compound; space group; case; method; volume per atom [Å³ per atom]; expt.
L10 VPt; -; -; GGA-PBEsol; 14; volume 14.08 Å³/atom (diffraction)
2H-SnS₂; P3̄m1; -; rev-vdW-DF2; 23; -
Al2PSb; R3m; at 4 GPa; GGA-PBEsol; 23; -
HfCu5Al4; P4/mmm; -; r2SCAN+SOC; 14; -
wurtzite GaP; P63mc; +0.8% uniaxial strain along [11-20]; LDA; 20; unstrained GaP (F-43m): volume 20.24 Å³/atom (diffraction)
fluorite-type CoSi₂; Fm3̄m; under uniaxial strain of -2% in the [111] direction; LAK; 13; unstrained CoSi2 (Fm-3m): volume 12.87 Å³/atom (diffraction)
β-ZrSi; Cmcm; -; MACE-MPA-0 (machine-learned potential); 18; volume 17.49 Å³/atom (diffraction)
CaAl₂SnO₆; R3; -; r²SCAN; 10; -
Hg₂Cd₃S₂Te₃; R3m; -; GGA-PBEsol; 30; -
Ga₂InNAs₂; Imm2; -; vdW-DF-C09; 20; -
Cs2K2Cd4AsP3; Cm; at 0.5 GPa; CHGNet 0.3.0 (machine-learned potential); 31; -
wurtzite ZnO; P63mc; -1.5% biaxial strain in the (10-10) plane; AM05; 12; unstrained ZnO (P63mc): volume 11.90 Å³/atom (298 K, diffraction)